Computed values

HSE06 hybrid DFT run on Na8SF6 (R-3) finished: formation energy = -2.38 eV per atom
GFN1-xTB (tight binding) run on Ge2Si (I-4m2), shear strain of +3% between the [001] and [110] directions finished: strain energy Es = 3.004 meV per atom, shearing stress (τ) = 1.358 GPa
optPBE-vdW run on YInSTe (R3m) finished: mean atomic volume = 31.1 Å³ per atom
r2SCAN meta-GGA run on MgNaAgSnS4 (I-4) (remark: doubtful) finished: direction-averaged hole mass mh (harmonic mean) = 2.358 m_0
DFT-LDA run on ordered MgSiP0.5Sb0.5As (C2), (001)-plane biaxial strain: -1.5% finished: strain energy Es = 3.435 meV per atom, ⟨σ∥⟩ (tension positive) = -1.546 GPa
HISS run on CuHf (P4/nmm), fixed HfPd cell finished: DOS near EF (about ±0.2 eV) = 0.413 states/eV per atom, Fermi velocity averaged over the Fermi surface = 5.101 10⁵ m/s
M05-2X run on Cd2Be4SOTe4 (C2) finished: calculated minimum direct energy gap = 3.802 eV
DFT (PBEsol) run on terbium oxysulfide (P-3m1) finished: DOS near EF (about ±0.2 eV) = 2.737 states/eV per atom, spin polarisation near the Fermi level = -100 %, highest spin magnetic moment among all atomic sites = 5.833 Bohr magnetons [observed: ordered moment = 7.2 μB (single crystal, for Tb, 4.2 K, single-crystal neutron diffraction)]